| Crystal | Symmetry | measured | Functional | Average volume per atom [Å3/atom] |
|---|---|---|---|---|
| CeSbTe | #129 | CeSbTe (Pnma): volume = 30.15 Å³/atom (diffraction) | r²SCAN+rVV10 | 29.9 |
| LaY2HfN4 | #10 | - | r²SCAN | 14.6 |
| PTeSe3 | #14 | - | r²SCAN+rVV10 | 29.3 |
| Ba2IrAuGe | #129 | - | r²SCAN | 31.1 |